Crystal & Symmetry & System & experimental value & Theory & Remark & Result \\
\hline
monoclinic YbH$_2$O$_2$Cl & P2$_1$/m & $\mathrm{F_{Cl}}$ defect, sublattice concentration 1/4 & - & HSE & - & mean density of states in a window of roughly ±0.4 eV centred on E$_F$ 0.372 states/eV per atom \\
rhombohedral CsTcCl$_6$ & R$\bar{3}$m & - & - & BLYP & doubtful: the average over energy may be far from the value at the Fermi level itself, and can even change the other way & mean density of states in a window of roughly ±0.4 eV centred on E$_F$ 0.981 states/eV per atom \\
tetragonal ScAl$_4$N$_5$ & I$\bar{4}$m2 & $\mathrm{V_{Al}}^{0}$ defect (site 1 of 2), calculated in a cell of 50 atoms & - & HSE & - & mean radial displacement of the defect's first coordination shell (positive outward) 0.335 Å; maximum change in position of a host atom 0.367 Å \\
monoclinic MnNi$_4$Ge & C2/m & - & - & r²SCAN & - & minimum interatomic distance 2.493 Å \\
tetragonal AgCuAlInTe$_4$ & I$\bar{4}$ & - & - & GW (G₀W₀@HSE06) & - & calculated bandgap energy 1.05 eV \\
Pt$_2$SSe$_3$ & - & $\mathrm{Al_{Pt}}$ defect (next to 6 Se) in a sheet, sublattice concentration 1/12 & - & r2SCAN+rVV10 & doubtful: it includes the strain energy of another functional's geometry & substitutional energy -0.67 eV \\
orthorhombic MnTe$_2$ & Cmcm & $\mathrm{Al_{Mn}}$ defect, sublattice concentration 1/8 & - & HSE & doubtful: it includes the strain energy of another functional's geometry & substitutional energy 0.38 eV \\
monoclinic Sc$_3$AsTe$_3$ & P2$_1$/m & $\mathrm{V_{As}}^{0}$ defect, 28-atom supercell, referenced to the pure elements & - & r2SCAN+D3(BJ) & - & defect formation energy 4.11 eV \\
orthorhombic PbS$_2$(100) surface & Pnnm & d$_{slab}$ = 10.8 Å & - & GGA-PBEsol & - & CBM depth below vacuum 3.89 eV \\
tetragonal MoCu$_4$(110) surface & I4/mmm & d$_{slab}$ = 7.2 Å & - & r²SCAN & - & surface energy σ 2.03 J/m² \\
monoclinic ZnFeSc2B & C2/m & - & - & GAM & - & magnetic moment per atom 0.18 μB per atom \\
ramsdellite-type TiO$_2$ & - & $\mathrm{Ca_{Ti}}$ defect, x_Ca = 12.5% & undoped TiO2 (anatase, I41/amd): band gap = 3.2 eV & GGA-PBEsol & - & calculated largest E$_g$ near the Fermi energy 2.078 eV; calculated energy gap between occupied and unoccupied states 0.504 eV \\
Ca2Pd6Sb3 & P-62m & (10-10) surface, 13.2 Å film & - & r²SCAN & - & work function Φ 3.96 eV \\
trigonal HfZrTaSe$_6$ & P3m1 & $\mathrm{Nb_{Ta}}$ defect, sublattice concentration 1/4 & - & HSE06+D3(BJ) & - & mean density of states in a window of roughly ±0.4 eV centred on E$_F$ 0.226 states/eV per atom \\
trigonal AuAl & P$\bar{3}$1m & $\mathrm{Sn_{Al}}$ defect, sublattice concentration 1/18 & - & HSE & - & mean density of states in a window of roughly ±0.4 eV centred on E$_F$ 0.161 states/eV per atom \\
MgNi$_2$Ga & - & (110) thin film, thickness ≈ 8 Å, Al substituted for the outermost Ga & - & GGA-PBEsol & doubtful & mean density of states in a window of roughly ±0.2 eV centred on E$_F$ 0.481 states/eV per atom \\
corundum-type V2O3 & R-3c & (10-11) surface, 7.9 Å film & - & r²SCAN & doubtful & surface energy σ 1.75 J/m² \\
tetragonal Ba$_2$Pd$_4$GaSb$_3$ & P$\bar{4}$m2 & $\mathrm{V_{Sb}}^{0}$ defect (4-fold site), calculated in a cell of 30 atoms & - & r2SCAN+SOC & - & mean density of states in a window of roughly ±0.4 eV centred on E$_F$ 0.563 states/eV per atom \\
monoclinic Mg$_2$ScCu & C2/m & $\mathrm{Cd_{Mg}}$ defect (12-fold site), sublattice concentration 1/16 & - & r2SCAN+D3(BJ) & - & mean density of states in a window of roughly ±0.4 eV centred on E$_F$ 0.630 states/eV per atom \\
Co8Pt3 & C2/m & - & - & PET-OMat-S (machine-learned potential) & - & bulk elastic modulus 110 GPa \\
Sc3Au2CuZn3 & P-62m & (10-10) surface, 18.2 Å film & - & r²SCAN & - & mean NN distance 2.632 Å; slab thickness between the outermost nuclei 16.61 Å; minimum interatomic distance 2.484 Å \\
hexagonal VNiGe & P6$_3$mc & $\mathrm{Cr_{V}}$ defect, sublattice concentration 1/12 & - & GGA-PBEsol & doubtful & maximum spin magnetic moment on a single atom 2.313 Bohr magnetons \\
In2Al2N3P & Pm & neutral N vacancy (site 1 of 3), 32-atom cell & - & vdW-DF & - & mean density of states in a window of roughly ±0.4 eV centred on E$_F$ 0.133 states/eV per atom \\
tetragonal CaZrIr$_2$(110) surface & P4/mmm & d$_{slab}$ = 4.5 Å & - & HSE & doubtful: it includes the strain energy of another functional's geometry & surface energy σ 1.45 J/m² \\